DFT results

NaCl-type chromium monotelluride
functional: r2SCAN
magnetic moment per atom: 2.00 μB per atom
measured: CrTe (NiAs type, P63/mmc): saturation moment per atom 1.23 μB

Li2MoO3S [Pmn21]
functional: r2SCAN+rVV10
magnetic moment per atom: 0.00 μB per atom

NaBi [P4/mmm, #123]
functional: PBEsol
lowest principal resistivity ρ$_{min}$ at room temperature (phonon scattering only): 18.59 μΩ cm
ρ$_{max}$/ρ$_{min}$ over crystal directions: 2.75
Ziman resistivity ρ$_e$-ph at T = 77 K: 5.77 μΩ cm
temperature coefficient of resistivity (TCR) due to electron-phonon scattering at room temperature: 0.34 % per K
electron momentum relaxation time at room temperature (Drude model): 3.9 fs
Drude plasma frequency ω$_p$ from PBEsol: 7.28 eV

Cs$_2$MgI$_4$ [I4/mmm, #139]
functional: r2SCAN+rVV10
magnetic moment per atom: 0.00 μB per atom

CaBeSi2 [Cmcm]
functional: r2SCAN+rVV10
atomic volume: 16.8 Å^3/atom

RaHI [P4/nmm]
functional: r2SCAN+rVV10
computed energy gap: 3.30 eV

KInO$_2$ [Fd-3m, #227]
functional: r2SCAN
magnetic moment per atom: 0.00 μB per atom

LaIr$_2$Ge$_2$ [I4/mmm, #139]
functional: PBEsol
ΔE$_f$: -0.80 eV atom⁻¹

HfTi$_2$Os$_3$ [P4/mmm, #123]
functional: PBEsol
electrical resistivity due to phonon scattering at room temperature along the least resistive direction, with spin-orbit interaction: 5.16 μΩ cm
ρ$_{max}$/ρ$_{min}$ over crystal directions (SOC included): 1.03
phonon contribution to the resistivity at 77 K (Ziman formula, spin-orbit effects included): 0.60 μΩ cm
temperature coefficient of the phonon-limited resistivity at room temperature with spin-orbit coupling: 0.385 % per K
electron transport lifetime τ$_{tr}$ at room temperature (Drude model, SOC included): 54.2 fs
plasma frequency (PBEsol+SOC): 4.15 eV

BaCu$_4$Ga$_4$ [I4/m, #87]
functional: r2SCAN
ΔE$_f$: -0.21 eV atom⁻¹

Ta2O3Cl4 [C2/m]
functional: r2SCAN+D4
wavenumber of the softest optical phonon: 49 cm^-1
highest Γ-point phonon frequency including LO–TO splitting: 957 cm^-1
total bandwidth of hyperbolic dispersion: 703 cm^-1
lowest IR-active phonon frequency: 84 cm^-1

geikielite (magnesium titanate) [R-3, #148]
functional: HSE06
ΔE$_f$: -3.10 eV atom⁻¹
measured: formation enthalpy -1570 kJ/mol, or -3.26 eV/atom (298 K, Kubaschewski's thermochemical tables)